Calculated properties

r²SCAN run on argutite (germanium dioxide), at 12 GPa finished: hole effective mass (harmonic mean over directions) = 1.254 m₀
rev-vdW-DF2 run on bismuth oxide (space group Fd-3m, cubic) finished: hole effective mass (harmonic mean over directions) = 3.121 m₀
LDA run on Bi2Se3 (space group Pnma), -3% biaxial strain in the (010) plane finished: hole effective mass (harmonic mean over directions) = 0.341 m₀, strain energy Es = 9.963 meV per atom, avg. in-plane stress (+ = tension) = -2.064 GPa [experimental value: unstrained Bi2Se3 (R-3m): hole mass 0.25 m_e (cyclotron mass, B perpendicular to c)]
PBEsol run on ordered AlP0.5Sb0.5 (space group P3m1, trigonal), -1.5% uniaxial strain along [11-20], other dimensions held (remark: doubtful: the gap is so narrow that the bands may be inverted) finished: hole effective mass (harmonic mean over directions) = 0.269 m₀
PBE run on GeSi5 (space group P2/m), on the lattice of SnSi5 finished: hole effective mass (harmonic mean over directions) = 0.175 m₀
rSCAN run on alpha-germanium monosulfide, +3% biaxial strain in the (100) plane, other dimensions held (remark: doubtful) finished: hole effective mass (harmonic mean over directions) = 0.552 m₀ [experimental value: unstrained GeS (orthorhombic layered, Pnma): hole mass 2.44 m_e (along c, 77 K, ARPES)]
PBE+D3 run on ordered SnS1.5Se0.5 (space group Ima2, orthorhombic), +2% biaxial strain in the (001) plane, other dimensions held (remark: doubtful) finished: hole effective mass (harmonic mean over directions) = 0.827 m₀
r²SCAN run on thallium pyrovanadate (space group P-3m1, trigonal), -1% uniaxial strain along [1-100] finished: hole effective mass (harmonic mean over directions) = 0.718 m₀
WC run on InAl2As2Sb (space group Cm, monoclinic) finished: hole effective mass (harmonic mean over directions) = 0.107 m₀
PBEsol run on InYAl2N4 (space group Cm, monoclinic) finished: hole effective mass (harmonic mean over directions) = 1.577 m₀
PBEsol+D3(BJ)-ATM run on Al2PAs (space group P3m1), +1.2% shear strain between [0001] and [1-100] finished: hole effective mass (harmonic mean over directions) = 0.358 m₀, strain energy Es = 0.312 meV per atom, tangential stress = 0.394 GPa
GLLB-SC run on Ga3P2As (space group P3m1, trigonal), +5.4% shear strain between [1-100] and [0001] finished: hole effective mass (harmonic mean over directions) = 0.212 m₀